Calculated properties

At the BEEF-vdW level, δ-AuSn shows a lattice constant a of 4.460 Å and a lattice constant c of 5.781 Å. When it is measured, a = 4.32 Å (NiAs type). At the r2SCAN+D4 level, alpha-Zr [P63/mmc] shows an elastic constant C33 of 170 GPa, an elastic constant C44 of 33.6 GPa and an elastic constant C66 of 45.6 GPa. Experiment gives Zr (P63/mmc) a C33 of 171.6 GPa (α, single crystal, 73 K), a C44 of 32 GPa (hcp, single crystal, 298 K) and a C66 of 35.5 GPa (hexagonal, single crystal, 298 K). At the r2SCAN+D3 level, antifluorite beryllium carbide shows a bulk modulus of 212 GPa. At the LDA level, Ag2WO4 [Pnn2] shows a highest phonon at Γ with LO-TO splitting of 886 cm⁻¹. At the PBE level, La2Ti2O7 (lanthanum dititanate) [P21, No. 4] shows a volume of 13 Å³/atom. Experimentally, it has a volume of 12.65 Å³/atom (diffraction). At the BLYP level, LiCaAlF6 (LiCAF) [P-31c, No. 163] shows an elastic constant C33 of 101 GPa, an elastic constant C44 of 45.0 GPa and an elastic constant C66 of 35.1 GPa. According to r2SCAN, trirutile-type nickel tantalate has a cohesive energy of 6.84 eV per atom. According to MS2, Ni2TaAl [Fm-3m] has a formation energy of -0.4 eV/atom. At the vdW-DF3-opt2 level, CaZn2P2 [P-3m1, No. 164] shows a formation energy of -0.7 eV/atom. According to G₀W₀@PBE, GaF3 (gallium fluoride) [R-3c, No. 167] (on the r2SCAN structure) has a calculated least direct gap of 9.68 eV. In experiments on it, the band gap is 9.6 eV (rhombohedral). According to vdW-DF3-opt2, ThO2 [Fm-3m] has an elastic constant C33 of 360 GPa, an elastic constant C44 of 76.2 GPa and an elastic constant C66 of 76.2 GPa. Experimentally, it has a C44 of 79.7 GPa (fluorite, single crystal). At the SCAN level, marcasite-type ruthenium diarsenide [Pnnm, No. 58] shows a formation energy of -0.5 eV/atom. According to PBE+D3, CsCuZrS3 [Cmcm] has a lattice constant a of 3.741 Å, a lattice constant b of 15.292 Å and a lattice constant c of 9.750 Å. Measurements on CsCuZrS3 (Cmcm) find a = 3.781 Å (single crystal, 293 K, single-crystal X-ray diffraction, on the paper's own axes). At the AM05 level, GdAgGe [P-62m] shows a spin moment of Gd of 6.94 μB. At the HSEsol level, Eu3In2P4 [Pnnm, No. 58] shows a spin moment of Eu of 6.88 μB. At the vdW-DF2 level, Pb2MnO4 [P-421c, No. 114] shows a formation energy of -1.7 eV/atom. At the r2SCAN+D3 level, HoAu3 [Pmmn] shows a formation energy of -0.8 eV/atom. According to PBE+D3, Cd2SiO4 [Fddd] has an elastic constant C33 of 263 GPa, an elastic constant C44 of 21.7 GPa and an elastic constant C66 of 38.6 GPa. At the PBEsol-1/2 level, rhombohedral bismuth telluride (on the r2SCAN+rVV10 structure) shows a calculated band gap of 1.2 eV. In experiments on it, the band gap is 0.13 eV (rhombohedral tetradymite, earlier experiments). According to RPA, zinc-blende ZnS (on the r2SCAN structure) has a bulk modulus of 79 GPa. In experiments on ZnS (F-43m), the bulk modulus is 77.1 GPa (cubic). At the AM05 level, GdAl2 [Fd-3m] shows a formation energy of -0.5 eV/atom. At the optB88-vdW level, berthierite (FeSb2S4) [Pnma, No. 62] shows a net magnetic moment of 0.0 μB/atom. According to HSEsol, ZnSc2S4 thiospinel has a calculated least direct gap of 1.43 eV. When ZnSc2S4 (Fd-3m) is measured, the band gap is 2.1 eV (spinel). According to BEEF-vdW, A15 V3Ir has a lattice constant a of 4.788 Å. In experiments on V3Ir (Pm-3n), a = 4.785 Å (Cr3Si type).